Task: estimate the PBEsol result for tetragonal PtRh5Fe2 (I4/mmm).
Answer: density of states within about 0.2 eV of the Fermi level 0.986 states/eV per atom, spin polarisation near the Fermi level 26.00 % and largest spin moment on one atom 2.973 μB

Task: estimate the r²SCAN result for triclinic BiAg3O4 (P1).
Answer: calculated band gap 0.00 eV

Task: estimate the PBEsol+DMFT result for hexagonal AlNb2N (P63/mmc) ((10-10)-plane biaxial strain: +1.2%).
Answer: largest lasting moment of a d shell in the paramagnet 0.085 μB, largest instantaneous moment of a d shell 1.692 μB and mass enhancement of the quasiparticles 1.102

Q: What does HSE06 give for Sc2HfIn (P4/mmm)?
A: The formation energy is -0.27 eV/atom.

Task: estimate the PBEsol result for orthorhombic Cu2Ni3Co3 (Pmn21) (+0.75% [010]/[100] shear strain).
Answer: density of states within about 0.4 eV of the Fermi level 1.148 states/eV per atom, spin polarisation near the Fermi level -65.35 %, largest spin moment on one atom 1.647 μB, energy relative to the unstrained cell 0.144 meV/atom and shear stress 0.576 GPa

Task: estimate the HSE06+D3 result for triclinic C12H10Cl2HgN2O4 (P-1) (pressure: 1 GPa).
Answer: volume 10.6 Å³/atom
Experimentally, C12H10Cl2HgN2O4 (P-1) at ambient pressure has a volume of 11.63 Å³/atom (298 K, diffraction).

Task: estimate the r²SCAN result for monoclinic Ta2InYO8 (P2).
Answer: onset of strong absorption (10 per μm) 4.841 eV, reflectance at 589 nm 13.62 %, refractive index at 589 nm 2.170, extinction coefficient at 589 nm 0.000, refractive index at 193 nm 2.473 and extinction coefficient at 193 nm 1.452

Task: estimate the HSE06 result for Ga2Te5 (I4/m).
Answer: calculated smallest direct gap 1.679 eV and hole mass (harmonic mean over directions) 0.456 m_e
Measurements on Ga2Te5 (I4/m) find a smallest direct gap of 1.36 eV (film, optical absorption corrected for scattering).

Q: What does SevenNet-l3i5 (machine-learned potential) give for Cs2AuIrCl6 (Fm-3m)?
A: The elastic constant C11 is 7.84 GPa, the elastic constant C12 is 36.55 GPa and the elastic constant C44 is 8.40 GPa.

Q: What does SevenNet-l3i5 (machine-learned potential) give for NiAs-type VS (pressure: 7.5 GPa)?
A: The volume is 12.8 Å³/atom.
Experimentally, VS (P63/mmc) at ambient pressure has a volume of 14.21 Å³/atom (diffraction).

Task: estimate the r²SCAN result for monoclinic Sc4P2Se3 (C2/m).
Answer: calculated smallest direct gap 1.005 eV

Q: What does PBEsol give for hexagonal AuPt5 (P-62m)?
A: The density of states within about 0.2 eV of the Fermi level is 1.708 states/eV per atom, the shear modulus (Hill average) is 50.32 GPa, the Young's modulus (Hill average) is 141.8 GPa, the elastic constant C11 is 363.1 GPa, the elastic constant C12 is 240.7 GPa and the elastic constant C13 is 194.3 GPa.